chromium trioxide (space group Ama2), +3% uniaxial deformation along [100]
functional: PBE+D3(BJ)
total energy per atom referenced to zero strain: 3.449 meV atom⁻¹
stress along the uniaxial loading direction (positive for tension): 2.732 GPa

Hf3InN4 (space group Pm-3m)
functional: DFT-PBE
remark: doubtful
E_form: -1.03 eV per atom

In2NP (space group R3m), +2% biaxial strain in the (0001) plane
functional: DFT-PBE
unit cell dimension a: 3.958 Å
c lattice constant: 38.13 Å
density ρ: 5.290 g/cc
⟨dNN⟩: 2.326 Å
d_min(N–first shell): 2.183 Å
longest N–neighbour distance in the first coordination sphere: 2.357 Å

niobium diselenide, two-dimensional (2D) nanosheet
functional: SevenNet-0 (machine-learned potential)
remark: without LO-TO splitting
top zone-centre optical mode: 270 1/cm

NiSi (space group F-43m), at 12 GPa
functional: DFT-PBE
atomic volume: 15.6 A^3/atom
experiment: NiSi (Pnma) at ambient pressure: volume 12.15 Å³/atom (diffraction)

Ga2AlAs2Sb (space group I-4m2)
functional: DFT-PBE
unit cell dimension a: 4.181 Å
c lattice constant: 17.61 Å
density ρ: 4.725 g/cc
⟨dNN⟩: 2.533 Å

Fe4GaAlB4 (space group Cmmm), NM calculation
functional: DFT-PBEsol
remark: doubtful: it includes the strain energy of another functional's geometry
relative energy vs. the run started from ferromagnetic order: 45.50 meV per Fe atom

W2S3Se, sheet
functional: PW91
CBM effective mass: 0.34 m_0